First-principles data

| Crystal | Symmetry | System | Functional | Remark | Volume [A^3/atom] | experiment |
|---|---|---|---|---|---|---|
| monoclinic ordered Hf₀.₂₅Zr₀.₇₅O₂ | Cm | - | PBEsol | - | 14.6 | - |
| tetragonal B₂Te₅ | I4/m | - | PET-OMAD-S (machine-learned potential) | - | 25.4 | - |
| ZrO2 | Pca21 | -0.5% biaxial strain in the (001) plane | LDA | - | 10.9 | unstrained ZrO2 (Pca21): volume = 11.28 Å³/atom (diffraction) |
| D022 VPt3 | I4/mmm | - | PBE | not the ground state | 14.9 | volume = 14.58 Å³/atom (diffraction) |
| tetragonal PbY₂Ta₂O₉ | I4/mmm | at 4 GPa | r2SCAN | - | 13.1 | - |
| rutile ZnF₂ | - | - | PBEsol | - | 11.7 | volume = 11.56 Å³/atom (diffraction) |
| rhombohedral ordered Hf₀.₂Zr₀.₄Ti₀.₄N | R3m | +1.5% biaxial strain in the (0001) plane | PBEsol | - | 10.9 | - |
| triclinic SrFe₂P₄O₁₄ | P1̄ | no spin | PBEsol | - | 11.3 | SrFe2P4O14 (P-1): volume = 12.15 Å³/atom (298 K, diffraction) |
| rhombohedral ordered BePbAs₁.₅P₀.₅ | R3m | - | PET-MAD-S 1.6 (machine-learned potential) | - | 23.2 | - |
| hexagonal NaGaSeTe | P6̄m2 | - | LDA | - | 29.0 | - |
| Al4Te2SeS | P3m1 | -1% uniaxial strain along [1-100] | PBE+D3(BJ) | - | 26.3 | - |
| hexagonal ordered Mg₀.₅Zn₀.₅ | P6₃/mmc | +1.2% uniaxial strain along [0001] | PBE | - | 18.3 | - |